Simulation summary

With MACE-MPA-0+D3(BJ) (machine-learned potential), we obtain for ordered Hf$_{0.5}$Ti$_{0.5}$S$_2$ (space group I4$_1$/amd) an E$_f$ of -1.22 eV per atom.

With LDA, we obtain for ZrWSiN (space group R3m) (at a pressure of 5 GPa) a dilatation ΔV/V of -2.216 %.

Calculations on ordered Ta$_{0.5}$Nb$_{0.5}$C (space group Pmm2) (using the TaNbN$_2$ cell parameters) with LDA yield an electronic density of states near the Fermi level (within about 0.2 eV) of 0.685 states/eV per atom and a mean Fermi velocity ⟨v$_F$⟩ of 4.148 10⁵ m/s.

Calculations on InAlPSb (space group P3m1) with r2SCAN yield an electronic density of states near the Fermi level (within about 0.2 eV) of 0.035 states/eV per atom.

With PET-OMat-S (machine-learned potential), we obtain for CdSe (space group Fm$\bar{3}$m) (under uniaxial strain of +3.6% in the [111] direction) a lowest zone-center optical phonon frequency (negative if imaginary) of 71.27 cm⁻¹.

With r2SCAN, we obtain for ZrHfSiO$_6$ (space group P2) (at a pressure of 1.5 GPa) a computed energy gap of 5.20 eV.

Calculations on Pd (space group Fm-3m) with EAM (force field) yield a bulk modulus B of 195 GPa. When it is measured, the bulk modulus is 195 GPa.

Calculations on Gd2ZnP3 (space group Pnma) with PBE+U yield an a-axis lattice constant of 7.136 angstrom, a cell length b of 4.027 angstrom and a lattice parameter c of 17.48 angstrom.

With PET-OMat-S (machine-learned potential), we obtain for ReMoO$_6$ (space group P42$_1$2) (-3% biaxial strain parallel to (100)) a cell volume per atom of 13.3 Å³/atom.

Calculations on rock-salt AgF (space group Fm-3m) (+1.2% uniaxial strain along [001]) with PET-MAD-S 1.6 (machine-learned potential) yield a strain energy of 0.382 meV atom⁻¹ and an applied uniaxial stress (σ > 0 for tension) of 0.589 GPa.

Calculations on 1T-SnSe2 (space group P-3m1) with PBE+D3(BJ) yield a directional harmonic mean hole mass ⟨1/m$_h$*⟩⁻¹ of 0.506 m₀.

Calculations on alpha-MoO$_3$ (space group Pnma) with HSE06@PBE yield a computed energy gap of 3.34 eV. Measurements on it find a band gap of 2.8 eV (powder, diffuse reflectance).